First-principles data

PBE gives a Li-on-Mg substitution (LiMg) in SOD-MgO (1 of 12 replaced) a lattice parameter a of 5.623 Å, an average distance from the impurity site to the 4 nearest atoms of 2.036 Å and a relative change in volume per atom of -0.242 %. PBEsol gives a neutral C vacancy (VC) (next to 6 Hf) in C2 Hf1 Ta1 (R-3m) (32-site supercell, all Δμ = 0 relative to the elemental phases) an E_form of 1.54 eV. PET-OMat-S (machine-learned potential) predicts that ordered In0.5Al0.5Bi (R-3m) has a heat of formation of 0.14 eV atom⁻¹. PBEsol predicts that the (001) Au1 In2 Sn2 surface (C2/m) (19.1 Å thin film) (remark: doubtful: it includes the strain energy of another functional's geometry) has a surface formation energy of 0.43 J m⁻². r2SCAN predicts that N substituting for C in Y2CH2 (P-3m1) (1 in 6) has a substitution energy of -3.01 eV. PBE gives Ge substituting for Si in HfSiO4 (F-43m) (1 in 4) a lattice parameter a of 8.361 Å and a relative change in volume per atom of 2.479 %. LDA gives the (001) Cd surface (I4/mmm) (10.1 Å thin film) (remark: doubtful) a D(E) averaged from about 0.2 eV below to about 0.2 eV above EF of 0.482 states/eV per atom. PBEsol+D3 predicts that the (001) As1 F6 Na1 surface (Fm-3m) (8.1 Å thin film) has an IP of 9.71 eV. rSCAN gives NaTaO3 (R-3) (remark: doubtful) a directional harmonic mean hole mass ⟨1/mh*⟩⁻¹ of 2.330 mₑ. PBE predicts that the (110) surface of Heusler MnCo2Si (Fm-3m) (5.8 Å film) (remark: doubtful: it includes the strain energy of another functional's geometry) has a surface formation energy of 2.10 J m⁻². RPBE predicts that a neutral O vacancy (VO) (site 2 of 2) in Ca1 O6 Sr1 Ti2 (I-42m) (periodic cell with 40 atoms) (remark: doubtful: the moment doesn't fit the electron count, so bands are partly filled on this k-mesh) has a net spin magnetization integrated over the cell of 1.774 μ_B and a highest spin moment of any atom of 0.298 μ_B. PBE+D3(BJ) gives a neutral Mo vacancy (VMo) (site 1 of 2) in Mo2 S5 Se3 W2 (P3m1) (periodic cell with 36 atoms) a mean outward displacement of first-shell atoms from the defect site of 0.071 Å and a greatest distance moved by any host atom of 0.099 Å. r2SCAN gives the (111) Ru3 Ta1 surface (Pm-3m) (6.7 Å thin film) a work function Φ of 4.76 eV. r²SCAN+D3(BJ)-ATM gives a neutral Ti vacancy (VTi) in Al1 C1 Ta1 Ti1 (P6_3mc) (32-site supercell, all Δμ = 0 relative to the elemental phases) an E_form of 5.20 eV. HSE06 gives Y2O2Te (I4/mmm) a calculated band gap of 1.73 eV. MACE-MPA-0 (machine-learned potential) gives the (010) ordered W0.5Mo0.5 surface (Cmmm) (11.1 Å thin film) a surface formation energy of 3.04 J m⁻². PET-OMat-S (machine-learned potential) predicts that a neutral Te vacancy (VTe) (site 4 of 4) in Mg2 Se1 Te4 Zn3 (Cm) (30-site supercell, all Δμ = 0 relative to the elemental phases) has an E_form of 3.06 eV. PW91 predicts that the (11-20) surface of TaPbSe2 (P-6m2) (8.5 Å film) has a work function Φ of 4.15 eV. PBE gives Ir2 Mo1 O8 W1 (P-1) a magnetic moment of 0.14 μB per atom. r²SCAN+D3(BJ)-ATM gives the (110) ordered Sc0.5Al0.5N surface (P4/mmm) (6.4 Å thin film) a calculated band gap of 1.73 eV. PBEsol predicts that chalcopyrite CuAlS2 (I-42d) has a calculated band gap of 1.57 eV. When it is measured, the band gap is 3.49 eV (300 K, optical). rev-vdW-DF2 predicts that a sheet of B2 In1 N3 (R-3c) (3-layer stack) has an IP of 5.62 eV. r²SCAN+D4 predicts that a (110) film of Cs1 I1 (thickness t ≈ 11 Å) has a calculated smallest valence-to-conduction band gap at the same k-point of 4.121 eV. PBE predicts that ordered GeS0.5Te0.5 (Pm) has a lattice parameter a of 4.357 Å, a b lattice parameter of 4.006 Å, a c of 6.000 Å and a conventional unit-cell parameter β of 96.15 deg. PBEsol predicts that the (100) surface of YCrO3 (Pnma) (11.0 Å film) (remark: not the ground state) has a surface formation energy of 1.58 J m⁻². optB88-vdW predicts that the (010) Al1 Ga1 In1 P3 surface (Imm2) (8.0 Å thin film) has a conduction band minimum below the vacuum level of 4.14 eV. rev-vdW-DF2 gives a neutral Mo interstitial (Mo_i) in Mo1 Se1 Te1 (P-6m2) (biaxially strained by -0.75% in the (0001) plane, cell of 24 atoms) a greatest distance moved by any host atom of 1.097 Å. MACE-MPA-0 (machine-learned potential) predicts that a neutral Ag vacancy (VAg) in Ag2 Na1 (Fd-3m) (silver-rich, 24 atoms/cell) has an E_form of 0.73 eV. PBE gives Ga substituting for Pt in IrPt4 (I4/m) (6.25% Ga) a D(E) averaged from about 0.4 eV below to about 0.4 eV above EF of 1.289 states/eV per atom. PBEsol gives a (10-10) film of As2 Mn1 Nb1 (thickness of about 9 Å, with substitution of the outermost As by Sn) a magnetic moment of 0.81 μB per atom. RPBE predicts that neutral F at an interstitial site (F_i) in Ni1 O1 (R-3m) (periodic cell with 28 atoms) has a net spin magnetization integrated over the cell of 1 μ_B and a highest spin moment of any atom of 1.393 μ_B. PBEsol gives Pt1 Rh1 Ru2 (Pmm2) a lattice parameter a of 2.711 Å, a b lattice parameter of 4.337 Å and a c of 4.692 Å.